DFT results

alpha-CdP2, Al_P defect (site 2 of 2), 1 in every 16 substituted / DD-PBE0 / calculated largest spacing between adjacent energy levels near the Fermi level: 0.976 eV / calculated occupied-unoccupied gap: 0.976 eV [observed: undoped CdP2 (P43212): band gap = 2.06 eV (single crystal, 300 K)]
RbAgZnS2 [Cmme, #67] / TM / calculated largest spacing between adjacent energy levels near the Fermi level: 1.905 eV / calculated occupied-unoccupied gap: 1.905 eV [observed: RbAgZnS2 (alloy, I4/mmm): band gap = 2.05 eV (UV-vis diffuse reflectance)]
BaCaPb [Pnma, #62], Bi_Pb defect, 1 in every 8 substituted / HSE / calculated largest spacing between adjacent energy levels near the Fermi level: 0.319 eV / total magnetic moment per cell: 0.998 μB / highest spin magnetic moment among all atomic sites: 0.012 μB
Ga6AlN7 [R3m, #160], Ge_Ga defect (site 5 of 6), x_Ge = 16.7% / DFT-LDA (remark: doubtful) / calculated largest spacing between adjacent energy levels near the Fermi level: 1.008 eV
In2Ga4PAs5 [Cm, #8], neutral V_As defect (site 5 of 5), supercell size: 36 atoms / r²SCAN / calculated largest spacing between adjacent energy levels near the Fermi level: 0.454 eV / calculated occupied-unoccupied gap: 0.000 eV
K2Sb2SeTe3 [P1, #1] / DFT-LDA / calculated largest spacing between adjacent energy levels near the Fermi level: 0.920 eV / calculated occupied-unoccupied gap: 0.920 eV
SrLaFeSnO6 [Pc, #7] / HSE (remark: not the ground state) / calculated largest spacing between adjacent energy levels near the Fermi level: 3.254 eV / calculated occupied-unoccupied gap: 3.254 eV / highest spin magnetic moment among all atomic sites: 4.178 μB
wurtzite ZnS [P63mc], Cr substituting for Zn, 12.5% Cr / HSE (remark: doubtful) / calculated largest spacing between adjacent energy levels near the Fermi level: 1.613 eV [observed: undoped ZnS (2H, P63mc): band gap = 3.91 eV (2 K, gap at Gamma)]